Calculated properties

With r2SCAN+rVV10, we obtain for hexagonal As1 Cr1 [P6_3/mmc] a V/N of 17 Å³ per atom. When As1 Cr1 (Pnma) is measured, the volume is 15.57 Å³/atom (diffraction). Calculations on tetragonal Mo1 O6 Sc2 [P4_2/mnm] with a search for hops corrected in HSE06 (with a learned potential, which alone relaxed some or all structures) yield a HSE06 diffusion barrier for interstitial copper along the most favourable path of 0.361 eV.